Calculated properties

Crystal & Space group & System & Theory & Remark & Average volume per atom [Å³/atom] & experiment \\
\hline
GeBi$_{2}$S$_{2}$Te$_{2}$ & #160 & - & rVV10 & - & 29.0 & - \\
AgNaO & #139 & -2% axial strain in the [001] direction & PET-MAD-S 1.6 (machine-learned potential) & - & 16.7 & unstrained AgNaO (I4/mmm): volume = 17.43 Å³/atom (diffraction) \\
GaVO4 & Pmc21 & -2% biaxial strain in the (001) plane & PBE & - & 11.2 & - \\
ordered Zr$_{0.125}$Ti$_{0.875}$N & #12 & - & PET-OMat-S (machine-learned potential) & - & 10.0 & - \\
ScTi$_{2}$La$_{3}$O$_{9}$ & #123 & - & PBEsol & - & 12.3 & - \\
GaB2As2Sb & P3m1 & - & r2SCAN & - & 18.2 & - \\
rhombohedral GeSe & - & ε$_{biax}$ = -1% in the (0001) plane & PBE & - & 23.5 & unstrained GeSe (Pnma): volume = 22.91 Å³/atom (diffraction) \\
SrTiO3 & Amm2 & - & rigid-ion Morse (force field) & doubtful & 12.1 & SrTiO3 (Pm-3m): volume = 11.91 Å³/atom (diffraction) \\
ordered HgS$_{0.25}$Se$_{0.25}$Te$_{0.5}$ & P3m1 & - & PET-OMAD-S (machine-learned potential) & - & 30.8 & - \\
Ti3AlN & Pm-3m & - & PBE & - & 14.1 & - \\
PdMoTe4 & P-3m1 & at 2 GPa & rev-vdW-DF2 & - & 24.4 & - \\
Ag$_{4}$SrAsSb & #160 & -0.8% axial strain in the [0001] direction & PBEsol & - & 21.2 & - \\
K$_{2}$Rb$_{2}$Se$_{3}$S$_{3}$ & #8 & - & PBE+D3(BJ) & - & 29.8 & - \\
ZrTaCSi & R3m & at 4 GPa & PET-OMAD-S (machine-learned potential) & - & 14.3 & - \\
Mo2P3F3 & Cmmm & at 6 GPa & r2SCAN & - & 19.2 & - \\
ZnGeN2 & R3m & - & PBE & - & 12.0 & ZnGeN2 (Pna21): volume = 11.40 Å³/atom (diffraction) \\
InGaY$_{2}$N$_{4}$ & #8 & - & PBE & - & 13.5 & - \\
CoMn & #187 & +1.5% axial strain in the [0001] direction & PET-MAD-S 1.6 (machine-learned potential) & - & 10.3 & - \\
trigonal Te & P3121 & -2% uniaxial strain along [1-100] & r2SCAN+D4 & - & 34.6 & unstrained Te (P3221): volume = 33.77 Å³/atom (diffraction) \\
CrRuSr$_{3}$O$_{7}$ & #38 & - & PBE+U & - & 13.3 & - \\
Fe9PtNi2 & P4/mmm & at 10 GPa & PBEsol & - & 10.5 & - \\
ZrSi$_{4}$C$_{5}$ & #160 & - & PET-OMat-S (machine-learned potential) & - & 11.6 & - \\
GdAgSiO4 & Pnma & - & PBE+U & - & 14.4 & - \\
Ga5PAs2Sb2 & Cm & - & LDA & - & 23.8 & - \\
PtHfCa$_{2}$O$_{6}$ & #12 & - & PET-OMat-S (machine-learned potential) & - & 12.3 & - \\
ZnCu$_{2}$Li & #123 & - & optB86b-vdW & - & 12.4 & - \\
GeSiCSn & R3m & - & rVV10 & - & 18.4 & - \\
ordered Hf$_{1.5}$Zr$_{1.5}$O & #5 & ε$_{biax}$ = +1% in the (001) plane & PBE & - & 18.0 & - \\
PdPtGeSi & #6 & - & r2SCAN & - & 15.6 & - \\
Zr2GeSiO8 & I-4 & +1.6% uniaxial strain along [100] & rigid-ion Morse (force field) & - & 10.3 & - \\
Sn$_{3}$CdO$_{4}$ & #99 & - & rev-vdW-DF2 & - & 18.0 & - \\
marcasite FeS$_{2}$ & - & - & LDA & - & 12.8 & volume = 13.61 Å³/atom (diffraction) \\